Calculated properties

## MgSiN2 (space group R3m, rhombohedral)
PET-OMAD-S (machine-learned potential) results
atomic volume: 10.9 Å3/atom

## Co3NiFe4 (space group Im-3m, cubic), -3% axial strain in the [001] direction
MACE-MPA-0 (machine-learned potential) results
atomic volume: 11.6 Å3/atom

## HfGeO4 (space group Cmmm, orthorhombic), +3% equibiaxial strain in (001)
DFT (LDA) results
atomic volume: 11.1 Å3/atom
experiment: unstrained HfGeO4 (I41/a): volume = 10.34 Å³/atom (diffraction)

## AuCu3 (space group P-6m2, hexagonal)
WC results
atomic volume: 13.3 Å3/atom
experiment: AuCu3 (Pm-3m): volume = 13.08 Å³/atom (diffraction)

## wurtzite ZnTe (space group P63mc)
Stillinger-Weber (force field) results
atomic volume: 28.4 Å3/atom
experiment: volume = 27.59 Å³/atom (diffraction)

## ordered PbS0.8Se0.2 (space group C2/m, monoclinic), +1.5% equibiaxial strain in (001)
DFT (PBE) results
atomic volume: 28.1 Å3/atom

## Ba2SrTi3O9 (space group Pmm2, orthorhombic), -1% axial strain in the [100] direction
DFT (PBE) results
atomic volume: 13.1 Å3/atom

## B2 NiMn, -1.5% axial strain in the [111] direction
MACE-MPA-0 (machine-learned potential) results
atomic volume: 12.5 Å3/atom
experiment: unstrained NiMn (Pm-3m): volume = 13.23 Å³/atom (diffraction)

## rhombohedral BiFeO3 (space group R3c), +0.8% uniaxial strain along [0001]
PET-OMat-S (machine-learned potential) results
remark: not the ground state
atomic volume: 13.0 Å3/atom
experiment: unstrained BiFeO3 (R3c): volume = 12.47 Å³/atom (295 K, diffraction)

## WN (space group P63mc, hexagonal), +3% equibiaxial strain in (0001)
DFT (PBEsol) results
atomic volume: 12.0 Å3/atom
experiment: unstrained WN (P-6m2): volume = 10.23 Å³/atom (diffraction)

## Al3Nb3N8 (space group P-6)
DFT (LDA) results
atomic volume: 13.5 Å3/atom

## Pd3NiGe2Si2 (space group Pm, monoclinic)
MACE-MPA-0 (machine-learned potential) results
atomic volume: 14.9 Å3/atom